[DFT-HSE06] lead(II) zirconate (PbZrO3) (space group #38), pressurized to 1.5 GPa: calculated direct band gap = 3.965 eV
[DFT-PBEsol] HfTiN (space group #65): lattice parameter a = 6.951 Å, cell length b = 7.489 Å, c lattice constant = 3.121 Å, crystal density = 9.827 g/cm³, avg. NN distance rNN = 2.119 Å, shortest center-to-vertex distance in the Hf coordination polyhedron = 2.184 Å
[PET-OMAD-S (machine-learned potential)] wurtzite zinc monosulfide (space group #186), under uniaxial strain of -1.2% in the [11-20] direction: cell volume per atom = 19 Å^3/atom; vs measured: unstrained ZnS (P63mc): volume 19.81 Å³/atom (diffraction)
[DFT (LDA)] HfZrV2Si4 (space group #6): V-site bond length averaged over the 7 nearest neighbours = 2.512 Å
[PW91] NaSr2NbS6 (space group Fm-3m): calculated VBM–CBM gap = 0.0 eV
[DFT-PBEsol] ScInSi2O7 (space group #5): shortest center-to-vertex distance in the Sc coordination polyhedron = 2.081 Å, longest Sc–neighbour distance in the first coordination sphere = 2.167 Å
[DFT-PBE] Sr2ZrRuO6 (space group #87), under uniaxial strain of -1% in the [001] direction: lattice parameter a = 5.720 Å, c lattice constant = 8.085 Å, crystal density = 5.819 g/cm³, avg. NN distance rNN = 2.131 Å, shortest center-to-vertex distance in the Sr coordination polyhedron = 2.652 Å, longest Sr–neighbour distance in the first coordination sphere = 3.084 Å
[PET-OMat-S (machine-learned potential)] HgCd2S2Se (space group P3m1) (remark: without LO-TO splitting): highest phonon wavenumber at q = 0 (without LO–TO splitting) = 268 cm-1
[DFT-PBEsol] FePdNi2 (space group #160), under uniaxial strain of -3% in the [0001] direction: cell volume per atom = 12 Å^3/atom
[r2SCAN+D3(BJ)-ATM] 4H-gallium monoselenide, under biaxial strain of +2.4% in the (0001) plane, other dimensions fixed: E(ε) − E(0) = 10.87 meV atom⁻¹, ⟨σ∥⟩ (tension positive) = 2.777 GPa
[rev-vdW-DF2] TiReSe4 (space group P-6m2), at 1.5 GPa: lattice parameter a = 3.401 Å, c lattice constant = 12.19 Å, crystal density = 7.479 g/cm³, avg. NN distance rNN = 2.538 Å
[MS2] ZrNbO4 (space group #115) (remark: doubtful: it includes the strain energy of another functional's geometry): ΔEf = -3.0 eV per atom